Simulation summary

With DFT-r2SCAN, we obtain for Au4Sr2Ge3As (P-4m2, No. 115) an unscreened Drude plasma frequency ħω_p of 4.24 eV, a smallest principal Drude plasma energy ħω_p of 3.07 eV, a lowest-energy plasmon of 12.54 eV, a localized surface plasmon resonance quality factor −ε1/ε2 at 633 nm of 0.37, a solar energy absorption of an opaque layer of 39 % and a fraction of daylight transmitted by a 10-nm-thick film of 36 %.
With DFT-r2SCAN, we obtain for Ba3Bi2CdO9 (P-3m1) a reflectivity (450 nm) of 16 %, a reflectivity (550 nm) of 15 %, a reflectivity (633 nm) of 15 % and a reflectivity (650 nm) of 16 %.
With DFT-r2SCAN, we obtain for ZnPd7P2Te2 (I4/mmm, No. 139) a spectral width of the hyperbolic regime of 0.00 eV and a mean imaginary part of the interband dielectric function from 800 to 2500 nm of 40.
With r²SCAN+rVV10, we obtain for LaSCl (P21/c, No. 14) a cell volume per atom of 29 A^3/atom. When LaSCl (Pbcm) is measured, the volume is 28.01 Å³/atom (diffraction).